* rhombohedral Na4Sb(PO4)3 (R32, #155): r2SCAN+rVV10 volume 12.8 Å³ per atom
* La3P2I (Immm): r2SCAN+rVV10 volume 29.4 Å³ per atom
* hexagonal YCu4Zn (P-6m2, #187): PBE volume 15.4 Å³ per atom
* orthorhombic LiZn2 (Cmcm, #63): r2SCAN volume 13.7 Å³ per atom
* Cs2PdI2Cl4 (I4/mmm): r2SCAN volume 33.6 Å³ per atom [expt.: volume = 33.15 Å³/atom (diffraction)]
* trigonal Cs2PtF6 (P-3m1, #164): r2SCAN+rVV10 volume 17.9 Å³ per atom
* Zn2GeSe4 (I-4): r2SCAN+rVV10 volume 23.4 Å³ per atom
* Na2TlNb3O9 (P3c1): r2SCAN+rVV10 volume 12.6 Å³ per atom